First-principles data

We ran PBEsol on Cd$_3$InAlO$_6$ in R3m (at 10 GPa) and found that its a is 3.355 angstrom, its lattice parameter c is 44.69 angstrom, its mass per unit volume is 6.577 g/cm^3, its mean nearest-neighbour (NN) spacing is 2.079 angstrom and its ⟨d⟩ from the Cd site to its 4 NNs is 2.128 angstrom.
When Hf$_2$Nb$_2$VC$_5$ in R3m (at 4.5 GPa) is calculated with PBEsol, the a is 3.139 angstrom, the lattice parameter c is 38.15 angstrom, the mass per unit volume is 10.01 g/cm^3, the mean nearest-neighbour (NN) spacing is 2.198 angstrom, the d$_{min}$(V–first shell) is 2.122 angstrom and the distance from vanadium to the furthest atom in its first coordination sphere is 2.140 angstrom.
Experiment gives unstrained Cu2O (cubic, Pn-3m) a = 4.2 Å. Experiment gives unstrained Cu2O (cuprite, Pn-3m) a density of 6106 kg/m³, or 6.106 g/cm³. We ran PBE on Cu$_2$O in Pn-3m (+2.4% (111) biaxial strain) and found that its a is 4.321 angstrom, its mass per unit volume is 5.908 g/cm^3, its mean nearest-neighbour (NN) spacing is 1.869 angstrom, its d$_{min}$(Cu–first shell) is 1.863 angstrom, its distance from copper to the furthest atom in its first coordination sphere is 1.875 angstrom and its perpendicular strain ε$_⊥$ along the (111) normal is -4.097 %.
When K$_6$TiCrO$_7$ in Pc is calculated with PBE+U, the a is 6.635 angstrom, the b lattice parameter is 9.297 angstrom, the lattice parameter c is 11.42 angstrom and the β (conventional cell) is 123.5 °.
In the lab, Ag2Te (monoclinic beta phase, P21/c) shows a = 8.162, b = 4.467, c = 8.973 Å (P21/c setting, on the paper's own axes). In the lab, unstrained Ag2Te (hessite, orthorhombic, P21/c) shows a density of 8.35 g/cm³ (calculated from X-ray cell). When beta-Ag$_2$Te (-4.5% (010) biaxial strain) is calculated with PBEsol, the a is 7.480 angstrom, the b lattice parameter is 4.668 angstrom, the lattice parameter c is 8.580 angstrom, the mass per unit volume is 9.014 g/cm^3, the mean nearest-neighbour (NN) spacing is 2.723 angstrom and the d$_{min}$(Ag–first shell) is 2.715 angstrom.
In experiments on DyTaO4 (P2/c), a = 5.14 Å (on the paper's own axes). We ran PBEsol on M'-type DyTaO$_4$ (-1% (010) biaxial strain) and found that its a is 5.068 angstrom, its b lattice parameter is 5.490 angstrom, its lattice parameter c is 5.249 angstrom, its mass per unit volume is 9.335 g/cm^3, its mean nearest-neighbour (NN) spacing is 1.974 angstrom and its d$_{min}$(Dy–first shell) is 2.255 angstrom.
We ran PBEsol on Ru$_2$CuAl in Pmn2$_1$ (+3% (001) biaxial strain) and found that its a is 4.454 angstrom, its b lattice parameter is 4.690 angstrom, its lattice parameter c is 5.162 angstrom, its mass per unit volume is 9.015 g/cm^3, its mean nearest-neighbour (NN) spacing is 2.570 angstrom and its d$_{min}$(Cu–first shell) is 2.567 angstrom.
When NiBi$_2$ in C2/m (-1.6% (001) biaxial strain) is calculated with PBE, the a is 12.86 angstrom, the b lattice parameter is 4.039 angstrom, the lattice parameter c is 5.630 angstrom, the mass per unit volume is 11.01 g/cm^3, the mean nearest-neighbour (NN) spacing is 2.694 angstrom and the d$_{min}$(Ni–first shell) is 2.613 angstrom.
When ordered Ta$_{0.5}$Nb$_{0.5}$N in P-6 is calculated with PBE, the a is 5.231 angstrom, the lattice parameter c is 5.831 angstrom, the mass per unit volume is 10.88 g/cm^3 and the mean nearest-neighbour (NN) spacing is 2.088 angstrom.
We ran PBEsol on ordered NaTa$_{0.5}$Nb$_{0.5}$O$_3$ in R3 and found that its a is 5.334 angstrom, its lattice parameter c is 15.65 angstrom, its mass per unit volume is 5.373 g/cm^3, its mean nearest-neighbour (NN) spacing is 1.999 angstrom, its d$_{min}$(Ta–first shell) is 1.914 angstrom and its distance from tantalum to the furthest atom in its first coordination sphere is 2.094 angstrom.
When EuFe$_4$B$_4$ in P4$_2$/n is calculated with PBE+U, the a is 7.050 angstrom and the lattice parameter c is 3.822 angstrom.
When FeNi$_2$TeO$_6$ in R3 is calculated with PBE (remark: not the ground state), the a is 5.229 angstrom, the lattice parameter c is 13.92 angstrom, the mass per unit volume is 5.998 g/cm^3, the mean nearest-neighbour (NN) spacing is 2.013 angstrom, the d$_{min}$(Fe–first shell) is 1.985 angstrom and the distance from iron to the furthest atom in its first coordination sphere is 2.215 angstrom.
When PtFeF$_4$ in I4/mcm is calculated with PBE+U, the a is 5.348 angstrom and the lattice parameter c is 10.55 angstrom.
When Sr$_2$Ti$_2$O$_3$Se$_3$ in Cmmm (at 3 GPa) is calculated with PBE, the a is 7.546 angstrom, the b lattice parameter is 9.364 angstrom, the lattice parameter c is 5.136 angstrom, the mass per unit volume is 5.087 g/cm^3, the mean nearest-neighbour (NN) spacing is 2.346 angstrom and the d$_{min}$(O–first shell) is 1.928 angstrom.
We ran r²SCAN on ZrW$_2$NbC$_4$ in Pmm2 (at 5 GPa) and found that its a is 3.003 angstrom, its b lattice parameter is 5.711 angstrom, its lattice parameter c is 5.246 angstrom, its mass per unit volume is 11.07 g/cm^3, its mean nearest-neighbour (NN) spacing is 2.191 angstrom and its ⟨d⟩ from the Zr site to its 6 NNs is 2.333 angstrom.
When Li$_2$NbBiO$_6$ in R3 is calculated with PBEsol, the a is 5.346 angstrom, the lattice parameter c is 14.29 angstrom, the mass per unit volume is 5.800 g/cm^3, the mean nearest-neighbour (NN) spacing is 2.015 angstrom, the d$_{min}$(Bi–first shell) is 2.071 angstrom and the distance from bismuth to the furthest atom in its first coordination sphere is 2.198 angstrom.
When ordered In$_{0.5}$Ga$_{0.5}$S$_{0.5}$Se$_{0.5}$ in P-3m1 (+2.4% (0001) biaxial strain) is calculated with PBE+D3(BJ), the a is 3.890 angstrom, the lattice parameter c is 15.89 angstrom, the mass per unit volume is 4.713 g/cm^3, the mean nearest-neighbour (NN) spacing is 2.534 angstrom, the d$_{min}$(In–first shell) is 2.628 angstrom and the distance from indium to the furthest atom in its first coordination sphere is 2.628 angstrom.
In the lab, GaSb (F-43m) at ambient pressure shows a density of 5.61 g/cm³ (300 K). We ran r²SCAN on GaSb in I-4m2 (at 1 GPa) and found that its a is 5.440 angstrom, its lattice parameter c is 3.115 angstrom, its mass per unit volume is 6.899 g/cm^3, its mean nearest-neighbour (NN) spacing is 2.829 angstrom, its d$_{min}$(Ga–first shell) is 2.829 angstrom and its distance from gallium to the furthest atom in its first coordination sphere is 3.115 angstrom.
In the lab, unstrained In2O3 (R-3c) shows a = 5.483, c = 14.493 Å (powder XRD). In the lab, unstrained In2O3 (hexagonal, R-3c) shows a density of 7.311 g/cm³. We ran PBEsol on corundum-type In$_2$O$_3$ (+1% (0001) biaxial strain) and found that its a is 5.562 angstrom, its lattice parameter c is 14.36 angstrom, its mass per unit volume is 7.188 g/cm^3, its mean nearest-neighbour (NN) spacing is 2.138 angstrom, its d$_{min}$(In–first shell) is 2.138 angstrom and its distance from indium to the furthest atom in its first coordination sphere is 2.263 angstrom.
We ran PBE on TaWN2 in P3m1 (+4.5% biaxial strain in the (0001) plane) and found that its a is 3.202 angstrom, its lattice parameter c is 5.939 angstrom, its mass per unit volume is 12.37 g/cm^3, its mean nearest-neighbour (NN) spacing is 1.973 angstrom, its d$_{min}$(Ta–first shell) is 1.981 angstrom and its distance from tantalum to the furthest atom in its first coordination sphere is 2.081 angstrom.
In experiments on TiSe2 (hexagonal, P-3m1) at ambient pressure, a = 3.54, c = 6.007 Å and the density is 5.26 g/cm³. When 1T-TiSe$_2$ in P-3m1 (at 3 GPa) is calculated with PBE+D3(BJ), the a is 3.430 angstrom, the lattice parameter c is 5.701 angstrom, the mass per unit volume is 5.885 g/cm^3, the mean nearest-neighbour (NN) spacing is 2.521 angstrom, the d$_{min}$(Se–first shell) is 2.521 angstrom and the distance from selenium to the furthest atom in its first coordination sphere is 2.521 angstrom.
We ran r2SCAN+D3(BJ) on Bi2Sb4Te9 in P-3m1 (-4.5% biaxial strain in the (0001) plane) and found that its a is 4.121 angstrom, its lattice parameter c is 32.65 angstrom, its mass per unit volume is 7.102 g/cm^3, its mean nearest-neighbour (NN) spacing is 3.013 angstrom, its d$_{min}$(Te–first shell) is 2.960 angstrom and its distance from tellurium to the furthest atom in its first coordination sphere is 3.209 angstrom.
In experiments on TiO (monoclinic vacancy-ordered TiO, C2/m), a = 5.862, b = 4.143, c = 9.342 Å (A12/m1 setting, X-ray powder diffraction, on the paper's own axes). In experiments on unstrained TiO (α, monoclinic, C2/m), the density is 4.93 g/cm³ (theoretical density). When monoclinic TiO in C2/m (-3% (001) biaxial strain) is calculated with PBE, the a is 9.052 angstrom, the b lattice parameter is 4.043 angstrom, the lattice parameter c is 5.979 angstrom, the mass per unit volume is 5.072 g/cm^3, the mean nearest-neighbour (NN) spacing is 2.018 angstrom and the d$_{min}$(O–first shell) is 2.002 angstrom.
We ran PBE+U on MgCrF5 in C2/c and found that its a is 8.511 angstrom, its b lattice parameter is 6.219 angstrom, its lattice parameter c is 7.419 angstrom and its β (conventional cell) is 116.0 °.
When K$_2$CuFeH$_6$ in P4/mmm is calculated with PBE, the a is 3.500 angstrom, the lattice parameter c is 9.209 angstrom, the mass per unit volume is 2.997 g/cm^3 and the mean nearest-neighbour (NN) spacing is 1.875 angstrom.
We ran PBE on Cd2SSe in P3m1 and found that its a is 4.279 angstrom, its lattice parameter c is 6.987 angstrom, its mass per unit volume is 5.035 g/cm^3 and its mean nearest-neighbour (NN) spacing is 2.593 angstrom.
As measured, CaCO3 (Ama2) has a = 8.472, b = 7.157, c = 4.127 Å (293 K, diffraction, on the paper's own axes). As measured, unstrained CaCO3 (calcite, R-3c) has a density of 2.71 g/cm³ (at STP). We ran PBE on CaCO3 in Ama2 (+1% biaxial strain in the (001) plane) and found that its a is 8.612 angstrom, its b lattice parameter is 6.613 angstrom, its lattice parameter c is 4.551 angstrom, its mass per unit volume is 2.565 g/cm^3, its mean nearest-neighbour (NN) spacing is 1.512 angstrom and its d$_{min}$(Ca–first shell) is 2.367 angstrom.
We ran PBEsol on MgZnO2 in Pmn21 and found that its a is 3.269 angstrom, its b lattice parameter is 5.607 angstrom, its lattice parameter c is 5.175 angstrom, its mass per unit volume is 4.260 g/cm^3 and its mean nearest-neighbour (NN) spacing is 1.970 angstrom.
When Mg$_{14}$HfSn in Amm2 is calculated with PBE, the a is 10.36 angstrom, the b lattice parameter is 6.230 angstrom, the lattice parameter c is 11.19 angstrom, the mass per unit volume is 2.932 g/cm^3 and the mean nearest-neighbour (NN) spacing is 3.097 angstrom.
When EuNi$_4$Cd$_2$ in I4/mcm is calculated with PBE+U, the a is 7.895 angstrom and the lattice parameter c is 7.880 angstrom.
We ran PBE+U on Li5Mn2Fe5O12 in C2 and found that its a is 5.148 angstrom, its b lattice parameter is 9.060 angstrom, its lattice parameter c is 10.01 angstrom and its β (conventional cell) is 101.4 °.
When ordered Ba$_{0.5}$Ca$_{0.5}$ZrO$_3$ in Imm2 (uniaxial strain ε = -0.75% along [100]) is calculated with PBE, the a is 5.873 angstrom, the b lattice parameter is 8.249 angstrom, the lattice parameter c is 5.877 angstrom, the mass per unit volume is 5.317 g/cm^3, the mean nearest-neighbour (NN) spacing is 2.190 angstrom and the d$_{min}$(O–first shell) is 2.093 angstrom.